Simulation summary

| Compound | Symmetry | System | expt. | Method | Result |
|---|---|---|---|---|---|
| monoclinic lead molybdenum oxide Pb₂MoO₅ | C2/m, monoclinic | - | - | DFT-r2SCAN | modulus of elasticity in shear 16 GPa; Young modulus 42 GPa |
| tetragonal magnesium palladium hydride MgPd₄H₄ | I4/m, tetragonal | - | - | DFT-r2SCAN | formation energy from the elements -0.26 eV atom⁻¹ |
| tetragonal barium titanium oxide Ba₄Ti₃O₁₀ | I4/mmm, tetragonal | (001) facet | - | r2SCAN+rVV10 | surface energy per unit area 0.56 J/m² |
| orthorhombic Li(NH₃)BH₄ | P2₁2₁2₁, orthorhombic | - | - | r2SCAN+rVV10 | V/N 8.7 Å^3/atom |
| hexagonal manganese palladium germanide MnPdGe | P6̄2m, hexagonal | - | saturation moment per atom = 1.167 μB (powder, 6 K, saturation magnetization) | DFT-r2SCAN | largest site-resolved magnetic moment 3.90 Bohr magnetons; saturation magnetisation μ_0M_s 0.92 T; magnitude of the spin polarization at the Fermi level 1 %; ferromagnetic stabilization energy relative to the lowest competing magnetic order 9 meV per magnetic atom |
| tetragonal Ca₈As₅Br | I4̄, tetragonal | - | - | DFT-HSE06 | theoretical lowest direct bandgap 2.12 eV |
| wurtzite HgSe | P6₃mc, hexagonal | - | HgSe (F-43m): cohesive energy = 1.82 eV per atom (298 K); HgSe (tiemannite, F-43m): density = 8.3 g/cm³ | r2SCAN+rVV10 | ρ 8.00 g cm⁻³; energy relative to competing phases 29 meV/atom; cohesive energy per atom 1.95 eV atom⁻¹; DOS at the Fermi level 0.01 per eV per atom |
| L21 Pd₂HfAl | - | - | - | DFT-r2SCAN | ρ 10.70 g cm⁻³; energy relative to competing phases -6 meV/atom; cohesive energy per atom 5.40 eV atom⁻¹; DOS at the Fermi level 0.55 per eV per atom |
| triclinic Fe₄Al₃ intermetallic | P1, triclinic | - | - | DFT-r2SCAN | V/N 12.7 Å^3/atom |
| Mn3Pt7 | C2/m | - | - | DFT-r2SCAN | net spin moment 0.00 Bohr magnetons per atom |
| Ti₂CdC MAX phase | - | - | - | DFT-PBEsol | modulus of elasticity in shear 63 GPa; Young modulus 162 GPa |
| monoclinic lanthanum chromium oxide LaCrO₄ | P2₁/c, monoclinic | - | - | DFT-HSE06 | theoretical E_g 2.30 eV |